Simulation summary

compound	case	method	calculated energy gap [eV]	experiment
rosiaite-type strontium metaantimonate	(0001)-plane biaxial strain: +3%, cell clamped out of plane	HSE06@PBE	3.8	unstrained SrSb2O6 (P-31m): band gap = 5.0 eV (powder, optical)